Ca8Zn3CdSi4 [Pm-3m] / HSE06 hybrid DFT / computed band gap: 0.0 eV
intermetallic HfPtNiZn (1 0 0) [#119], t_film = 4.0 Å / HSEsol / computed band gap: 0.0 eV
niobium platinum silicide NbPtSi [#62] / PBEsol+DMFT / computed band gap: 0.0 eV
calcium rhodium nitride Ca2RhN2 [#139], (0 0 1) facet, t_film = 12.2 Å / DFT-LDA / computed band gap: 0.0 eV
Ir2P3N [#4] / CAM-B3LYP / computed band gap: 3.8 eV
potassium pentaselenide (K2Se5) [#12], (1 1 0) facet, t_film = 12.3 Å / TM / computed band gap: 1.4 eV
Ra2TeH2 [#139] / r2SCAN meta-GGA / computed band gap: 2.2 eV
Sr6S5Se (0 1 0) [#12], t_film = 6.4 Å / v2-sregTM / computed band gap: 1.4 eV
ordered NaCl0.8Br0.2 (0 1 0) [#12], t_film = 8.0 Å / HSE06 hybrid DFT / computed band gap: 5.3 eV
stishovite (silicon dioxide) [#136] / HSE06@PBE / computed band gap: 7.7 eV [experimental value: optical gap = 8.75 eV (single crystal, 290 K, optical absorption threshold)]
La2O3 [Pnma] / MN12-SX / computed band gap: 3.8 eV [experimental value: La2O3 (P-3m1): band gap = 5.4 eV (single crystal, optical absorption edge)]
SrZnGa [Imm2], (100) surface, 4.6 Å film / HSE06 hybrid DFT / computed band gap: 0.0 eV